First-principles data

At the rMS-RPBEl level, ZrTiTa4Mo6 [C2/m] (at 7.5 GPa) shows a N(E) within ~0.4 eV of E$_{F}$ of 0.954 states/eV per atom.
In the lab, MnGa4 (Im-3m) shows an ordered moment of 0.8 μB (for Mn, at 1.5 K, by neutron powder diffraction, on a polycrystal). At the LDA level, MnGa$_{4}$ [Im$\bar{3}$m] (biaxially strained by +1% in the (001) plane) shows a N(E) within ~0.4 eV of E$_{F}$ of 0.525 states/eV per atom and a largest single-site spin moment (m$_{max}$) of 0.833 μB.
In the lab, unstrained MnRu2Sn (Fm-3m) shows an ordered moment of 3.4 μB (for Mn, 15 K, neutron powder diffraction). At the r²SCAN level, MnRu$_{2}$Sn [R$\bar{3}$m] (cell parameters taken from MnRu$_{2}$Ga) shows a N(E) within ~0.4 eV of E$_{F}$ of 0.503 states/eV per atom, a highest Gamma-point phonon wavenumber of the calculated cell of 293.0 1/cm and a largest single-site spin moment (m$_{max}$) of 3.407 μB.
According to GGA-PBEsol, TiCo$_{3}$ [R$\bar{3}$m] has a N(E) within ~0.4 eV of E$_{F}$ of 1.387 states/eV per atom, a spin polarization ratio near the Fermi energy of -11.49 % and a largest single-site spin moment (m$_{max}$) of 0.211 μB.
At the GGA-PBEsol level, TaNb$_{3}$BC$_{3}$ [Cm] shows a N(E) within ~0.4 eV of E$_{F}$ of 0.352 states/eV per atom, a Hill-averaged shear modulus G$_{H}$ of 149.3 GPa, an E$_{VRH}$ of 383.3 GPa, a highest Gamma-point phonon wavenumber of the calculated cell of 649.0 1/cm, a Voigt-Reuss-Hill Poisson ratio ν$_{VRH}$ of 0.283 and a longitudinal wave velocity of the polycrystalline aggregate of 7.120 km s⁻¹.
According to LDA, Co3Pt6Ni2Pd [P-1] has a N(E) within ~0.4 eV of E$_{F}$ of 1.326 states/eV per atom, a spin polarization ratio near the Fermi energy of -54.39 % and a largest single-site spin moment (m$_{max}$) of 1.876 μB.
According to r²SCAN, Zr$_{2}$MnZn$_{3}$ [R$\bar{3}$m] has a N(E) within ~0.4 eV of E$_{F}$ of 0.647 states/eV per atom and a largest single-site spin moment (m$_{max}$) of 3.389 μB.
At the LDA level, LaZn$_{2}$ [P6/mmm] shows a N(E) within ~0.4 eV of E$_{F}$ of 0.838 states/eV per atom and a highest Gamma-point phonon wavenumber of the calculated cell of 178.5 1/cm.
At the HSE06 level, ordered Ba$_{0.5}$Sr$_{0.5}$InN [Imma] shows a N(E) within ~0.4 eV of E$_{F}$ of 0.156 states/eV per atom and a ΔH$_{mix}$ relative to SrInN (P4/nmm) and BaInN (P4/nmm) of 18.18 meV per atom.
According to GGA-PBEsol, TaFeNiGa [I$\bar{4}$m2] has a N(E) within ~0.4 eV of E$_{F}$ of 0.701 states/eV per atom, a spin polarization ratio near the Fermi energy of -0.66 %, a highest Gamma-point phonon wavenumber of the calculated cell of 246.8 1/cm and a largest single-site spin moment (m$_{max}$) of 1.049 μB.
According to HISS, Pt$_{4}$Au [I4/m] (remark: doubtful: it relaxed to a cell whose proportions differ from the given one's by over 8%) has a N(E) within ~0.4 eV of E$_{F}$ of 0.515 states/eV per atom.
At the HSE06 level, SrCa3Ag6In2 [R3m] shows a N(E) within ~0.4 eV of E$_{F}$ of 0.419 states/eV per atom.
According to GGA-PBEsol, MoAlSb [I4mm] has a N(E) within ~0.4 eV of E$_{F}$ of 0.175 states/eV per atom.
At the r²SCAN level, Al$_{2}$Ga$_{2}$N$_{2}$AsSb [Pmm2] shows a N(E) within ~0.4 eV of E$_{F}$ of 0.159 states/eV per atom and a highest Gamma-point phonon wavenumber of the calculated cell of 778.0 1/cm.
At the optB88-vdW level, TiTa3Nb2C6 [P3m1] shows a N(E) within ~0.4 eV of E$_{F}$ of 0.331 states/eV per atom.
According to rMS-RPBEl, In$_{7}$N$_{3}$As$_{3}$Sb [Imm2] has a N(E) within ~0.4 eV of E$_{F}$ of 0.147 states/eV per atom.
At the HSE06 level, Zr$_{8}$CuAgGa$_{2}$ [P422] shows a N(E) within ~0.4 eV of E$_{F}$ of 0.754 states/eV per atom, a highest Gamma-point phonon wavenumber of the calculated cell of 284.8 1/cm and a ΔH$_{mix}$ relative to Zr$_{4}$CuGa (I422) and Zr$_{4}$AgGa (I422) of 1.224 meV per atom.
At the GGA-PBEsol level, SnGeC [P3m1] shows a N(E) within ~0.4 eV of E$_{F}$ of 0.348 states/eV per atom.
According to HSEsol, Pt5S3Se5Te2 [P3m1] (-1% biaxial strain in the (0001) plane) has a N(E) within ~0.4 eV of E$_{F}$ of 0.138 states/eV per atom.
At the optB88-vdW level, LuScIn4S8 [C2/m] (-3% biaxial strain in the (010) plane) shows a N(E) within ~0.4 eV of E$_{F}$ of 0.393 states/eV per atom.
According to LDA, ordered Mg$_{1.5}$Zn$_{0.5}$YSi$_{2}$ [Fmmm] has a N(E) within ~0.4 eV of E$_{F}$ of 0.304 states/eV per atom.
At the HSE12 level, Ti$_{6}$Ga$_{2}$BC [C2/m] shows a N(E) within ~0.4 eV of E$_{F}$ of 0.386 states/eV per atom and a ΔH$_{mix}$ relative to Ti$_{3}$GaC (Cmcm) and Ti$_{3}$GaB (Cmcm) of -1.745 meV per atom.
According to GGA-PBEsol, Hf$_{3}$C [Immm] has a N(E) within ~0.4 eV of E$_{F}$ of 0.757 states/eV per atom and a highest Gamma-point phonon wavenumber of the calculated cell of 616.0 1/cm.
According to HSE06, Nb$_{4}$VZn [Amm2] has a N(E) within ~0.4 eV of E$_{F}$ of 0.864 states/eV per atom, a highest Gamma-point phonon wavenumber of the calculated cell of 248.6 1/cm and a ΔH$_{mix}$ relative to V$_{5}$Zn (Cmmm) and Nb$_{5}$Zn (Cmmm) of 23.76 meV per atom.